DFT results

Calculations on a sheet of VSn3SSe7 [Cm] (2 layers) with LDA yield a net magnetic moment μ of 0.0 μB/atom. With PBEsol, we obtain for UAsS [P4/nmm, #129] a net magnetic moment μ of 0.7 μB/atom. When it is measured, the saturation moment per atom is 0.39 μB (4.2 K, spontaneous moment from easy-axis magnetisation). Calculations on the (10-11) surface of IrCo [R-3m] (4.5 Å film) with r2SCAN yield a net magnetic moment μ of 1.3 μB/atom. Calculations on the (11-20) face of MoRu$_4$Co [P-6m2, #187] (4.0 Å thick) with PBEsol yield a net magnetic moment μ of 0.2 μB/atom. Calculations on Ni12ZnGe3 [Im-3m] with r2SCAN yield a net magnetic moment μ of 0.2 μB/atom. Calculations on Co$_5$Pt$_4$ [I4/mmm, #139] with HSE06 (remark: doubtful: the cells may be in different spin or electronic states, so their differences needn't come from the stated change) yield a net magnetic moment μ of 1.3 μB/atom. Calculations on the (10-11) face of triiron aluminide (Fe$_3$Al) [P6$_3$/mmc, #194] (9.0 Å thick) with PBEsol yield a net magnetic moment μ of 1.7 μB/atom. With HSE06, we obtain for the (100) face of MgMnPd$_6$ [I4mm, #107] (5.8 Å thick) a net magnetic moment μ of 0.7 μB/atom. Calculations on the (110) face of Fe$_3$Al$_5$ [P4/mmm, #123] (4.1 Å thick) with r²SCAN+SOC yield a net magnetic moment μ of 0.8 μB/atom. With MS-B86bl, we obtain for a thin (0001)-oriented layer of CoCu$_4$ (around 10 Å thick, {111} surface in the parent cubic setting, substitutional Fe on the outermost Cu sites) a net magnetic moment μ of 1.5 μB/atom. Calculations on Ba3SrV2O8 [Amm2] with r2SCAN yield a net magnetic moment μ of 0.1 μB/atom. With LDA, we obtain for the (100) surface of UBi2 [P4/nmm] (4.4 Å film) (remark: not the ground state) a net magnetic moment μ of 0.7 μB/atom.